{"formula": "palladium(II) selenide", "sg": "P63/mmc, hexagonal", "case": "+2% uniaxial strain parallel to [0001]", "xc": "PBEsol", "cell volume per atom [Å3/atom]": 18.0, "measured": "unstrained PdSe (P42/mbc): volume 19.50 Å³/atom (153 K, diffraction)"}